CsNa2Bi [Fm-3m], (110) surface, 11.5 Å film by r2SCAN+D3(BJ) → conduction band minimum below the vacuum level 1.91 eV
Pd4Au5 [Immm], (010) surface, 8.5 Å film by DFT (LDA) → electron work function 5.23 eV
BaSrZr2O6 [Imm2] by hybrid DFT (HSE06) (remark: doubtful: it includes the strain energy of another functional's geometry) → mixing energy relative to SrZrO3 and BaZrO3 in the Imma structure 10.24 meV atom⁻¹
wolframite indium niobate by MACE-MPA-0 (machine-learned potential) → average volume per atom 12.6 Å³ per atom; vs measured: volume 11.96 Å³/atom (diffraction)
Cs2SrMnBr6 [P-3m1], neutral Cs vacancy, 30-atom cell, from the pure elements by DFT (r2SCAN) → E_f 4.53 eV
NbTi2SiC4 [Pm] by DFT (r2SCAN) (remark: doubtful: a reported test of magnetic order or of stability may not show what is said of it) → a-axis length 6.353 angstrom, b-axis lattice constant 3.324 angstrom, unit-cell parameter c 8.881 angstrom
zinc-blende indium arsenide [F-43m, cubic], Nb replacing In (Nb_{In}), x_Nb = 12.5% by DFT (r2SCAN) → a-axis length 6.093 angstrom, ⟨d⟩ from the doped site to its 4 NNs 2.578 angstrom, relative change in volume per atom -0.744 %
Zn2CdHg2Se2Te3 [Cm] by DFT-PBEsol → enthalpy of formation -0.33 eV atom⁻¹
Ca3Ir2Ge4 [C2/m, monoclinic], Fe replacing Ir (Fe_{Ir}), 1 out of 8 by DFT (r2SCAN) (remark: doubtful) → net spin magnetic moment per cell 1.821 μ_B, largest atomic spin magnetic moment 2.444 μ_B
BaRh2Zn2 [I4/mmm, tetragonal], Cs replacing Ba (Cs_{Ba}), 1 out of 5 by optB88-vdW (remark: doubtful: it includes the strain energy of another functional's geometry) → substitutional energy 2.65 eV
La3RhSe2, (001) film, about 9 Å thick (on the ordered crystal's own axes), with Te for the outermost Se by DFT-PBEsol → ⟨d_NN⟩ 2.875 angstrom, vertical distance between the top and bottom atoms 7.046 angstrom, substituent–host nearest-neighbor distance in the film 3.137 angstrom
(11-20) VMo2CrN4 surface [P3m1, trigonal], 5.5 Å thick by DFT-PBEsol → γ_surf 2.80 J/m^2
α-tungsten diphosphide by hybrid DFT (HSE06) (remark: doubtful: the average over energy may be far from the value at the Fermi level itself, and can even change the other way) → DOS near E_F (about ±0.4 eV) 0.218 states/eV per atom
Mg4In5Ga, (001) slab, thickness ≈ 14 Å, indices referred to the ordered cell, Pb substituted for the outermost In by hybrid DFT (HSE06) → electron work function 3.81 eV
ZrNbTe4 [P-3m1, trigonal], Cr replacing Nb (Cr_{Nb}), 1 out of 4 by PET-OMat-S (machine-learned potential) (remark: doubtful: it includes the strain energy of another functional's geometry) → substitutional energy 0.84 eV
(100) Ca2Ir2Ni surface [Immm, orthorhombic], 8.7 Å thick by DFT (r2SCAN) → γ_surf 1.46 J/m^2
(110) Sc5RhIn4 surface [P4/mmm, tetragonal], 8.9 Å thick by DFT (r2SCAN) (remark: doubtful) → net magnetic moment μ 0.03 μB/atom
KTaO3 [Pm-3m] by DFT-PBEsol → a-axis length 3.985 angstrom; vs measured: a = 3.989 Å (perovskite, cubic or pseudocubic cell)
Sr3Rh7Cu2 [C2/m, monoclinic] by hybrid DFT (HSE06) → DOS near E_F (about ±0.4 eV) 0.627 states/eV per atom
Hf3ZrIn3 [P63/m, hexagonal] by DFT (r2SCAN) → average volume per atom 22.0 Å³ per atom
Ba3Mg2Zn [P4/mmm], (101) surface, 11.7 Å film by DFT (LDA) → electron work function 1.35 eV
BiInSb2Te6, As replacing Te (As_{Te}) (next to 1 In and 2 Sb) in a sheet, 1 out of 12 by MS2 → largest atomic spin magnetic moment 0.123 μ_B
(010) Pt2NiCuAl6 surface [Cm, monoclinic], 6.2 Å thick by hybrid DFT (HSE06) (remark: doubtful) → DOS near E_F (about ±0.2 eV) 0.321 states/eV per atom
(001) ThPt2 surface [I4/mmm, tetragonal], 14.3 Å thick by SOGGA → electron work function 3.56 eV